Calculated properties

1. Zr7Nb(P2O7)8 (P-1): PBE0 theoretical electronic band gap 2.9 eV
2. Cu2ZnSnTe3Se (Cm): DFT (r2SCAN) mean atomic volume 27 Å³ per atom
3. Nb3Fe3N (Fd-3m), spin polarisation off: DFT (r2SCAN) density ρ 8.71 g/cm3, cohesive energy 5.72 eV/atom, density of states at the Fermi level 0.674 per eV per atom
4. FeCoSi (0 1 3) (Pnma): DFT (r2SCAN) surface energy γ 1.8 J m⁻²
5. BaSr3Ca4Co4(PO4)8 (P1): r2SCAN+U mean atomic volume 13 Å³ per atom
6. Ca7Mg4PdO12 (P3m1): PBE0 mean atomic volume 12 Å³ per atom
7. Pd5Zn2As (Pbam), (041) surface: DFT (r2SCAN) surface energy γ 1.2 J m⁻²
8. MgNi4As2 (P42/mnm): DFT (r2SCAN) formation energy -0.3 eV/atom
9. Lu17Al6OsO36 (P1): DFT (r2SCAN) density ρ 8.82 g/cm3, decomposition energy (negative if stable) 77 meV atom⁻¹, cohesive energy 6.97 eV/atom
10. C5H8O4 (P21/c): r2SCAN+rVV10 formation energy -0.5 eV/atom
11. ZnGa2GeN4 (Pmn21): evGW0 theoretical electronic band gap 3.7 eV [observed: ZnGa2GeN4 (alloy, P63mc): band gap 3.02 eV]
12. beta-FeP4, Al_i defect: a hydrogen-like model (on r2SCAN's band mass) (remark: a hydrogen-like estimate) position of the defect's donor level below E_CBM 0.03 eV
13. La2MgO2Se2 (Ibam): an estimate of Ce³⁺'s light (r2SCAN+U ΔSCF and a learned potential's force constants) predicted Stokes shift ΔS of the Ce³⁺ activator 0.43 eV, estimated PL linewidth of each Ce(III) doublet component at T = 300 K 267 meV
14. 12R-Cs2NaFeF6: r2SCAN+U mean atomic volume 17 Å³ per atom [observed: volume 17.39 Å³/atom (diffraction)]
15. Ag2GeS3 (Cmc21): hybrid DFT (HSE06) valence band complexity factor Nv*K* from HSE06 1.9, smallest principal hole effective mass (HSE06) 0.66 mₑ, HSE06 hole effective mass along the heaviest direction 3.24 mₑ, minimum vertical separation between the two highest valence bands near the VBM (HSE06) 0.06 eV, assured valence-band Fermi surface complexity factor Nv*K* from HSE06 1.9, assured valence-band density of states effective mass at the HSE06 level 1.78 mₑ
16. NdHoZr2O7 (Imma): hybrid DFT (HSE06) (remark: 4f levels left out) theoretical minimum direct band gap 4.67 eV, theoretical energy gap including spin-orbit interaction 4.63 eV
17. BiScS2 (C2/c): r2SCAN+rVV10 formation energy -1.4 eV/atom
18. CaLa2Bi2 (I4/mmm): DFT (r2SCAN) magnetic moment per atom 0.0 μB/atom
19. Ru2B3 (P63/mmc), (10-10) surface, slab: large: the study of adsorption in HSE06 (starting from r2SCAN's structures) adsorption energy E_ads of H2O calculated with the HSE06 hybrid functional -0.66 eV, adsorption energy E_ads of NH3 calculated with the HSE06 hybrid functional -1.46 eV, adsorption energy of H2O relative to that of NH3 at the HSE06 level 0.804 eV
20. NaTbSi2O6 (P-1): hybrid DFT (HSE06) density ρ 3.90 g/cm3, decomposition energy (negative if stable) -4 meV atom⁻¹
21. Rh3Cu5 (R-3m): r2SCAN, from the Fermi surface average Drude plasma frequency 5.21 eV
22. Ba2CdCl6 (P21/c): r2SCAN+rVV10 shear modulus μ 12 GPa, Young's modulus 32 GPa
23. Ba2SeO5 (I4mm): r2SCAN+rVV10 for the defects, against the other code's G0W0 band edges n-type doping limit below the G0W0 CBM 1.72 eV
24. ordered CuIn0.125Ga0.875O2 (P1), gap: HSE06, wavelength: 589, thickness: 500: r2SCAN with independent particles and HSE06's gap, at long wavelengths independent-particle refractive index in the long-wavelength limit 2.36, IPA birefringence Δn(0) in the static limit 0.256
25. Sr2CuZn2 (C2/m): r2SCAN+rVV10 particle elongation (Gibbs–Wulff construction) 1.12, flatness of the crystal's equilibrium form 1.07, area fraction of the dominant facet family in the Wulff shape 18 %, area-weighted mean surface energy from the Wulff construction 0.708 J m⁻², formation energy of a 5 nm nanoparticle 0.010 eV/atom, particle sphericity from the Wulff construction 0.93
26. Ag2HgSiTe2Se2 (1 0 0) (C2): DD-RSH-CAM, as a correction to r2SCAN+rVV10 DD-RSH-CAM ionization potential 5.24 eV, DD-RSH-CAM electron affinity 3.97 eV
27. L12 NbZn3 (Pm-3m): r2SCAN+rVV10 density ρ 8.17 g/cm3, decomposition energy (negative if stable) -21 meV atom⁻¹, cohesive energy 3.16 eV/atom, density of states at the Fermi level 0.32 per eV per atom
28. TmCoSi (Pnma): DFT (r2SCAN) (remark: 4f moments left out) maximum atomic magnetic moment μ_max 0.91 μB, saturation magnetic polarisation Js 0.00 T, abs((N_↑ − N_↓)/(N_↑ + N_↓)) at EF 0.00 %, E(lowest non-FM order) − E(FM) -23 meV per magnetic atom
29. SrFe31 (Fm-3m): DFT (r2SCAN) bulk modulus K 153 GPa
30. γ-CuBe: r2SCAN+rVV10 density ρ 6.35 g/cm3, decomposition energy (negative if stable) -1 meV atom⁻¹, cohesive energy 4.12 eV/atom, density of states at the Fermi level 0.23 per eV per atom
31. Ag2SnTe3 (Imm2): r2SCAN+rVV10 bulk modulus K 44 GPa
32. Ca2InN (P63/mmc): DFT (r2SCAN) bulk modulus K 44 GPa